Benchmark for MgAu2Ga (P63/mmc)

Volume: calculated: SevenNet-l3i5 (machine-learned potential) 18.88 Å³/atom; WC 18.1 Å³/atom; r²SCAN+rVV10 17.85 Å³/atom; PET-OMAD-S (machine-learned potential) 17.8 Å³/atom; DFT (PBEsol) 17.85 Å³/atom; PET-OMat-S (machine-learned potential) 18.66 Å³/atom; DFT (PBE) 18.74 Å³/atom; DFT (r2SCAN) 18.09 Å³/atom | measured: 17.91 Å³/atom (297 K, diffraction)
Lattice constant c: calculated: DFT (r2SCAN) 8.698 Å | measured: 8.54 Å (297 K, diffraction)
Lattice constant a: calculated: DFT (r2SCAN) 4.379 Å | measured: 4.402 Å (297 K, diffraction)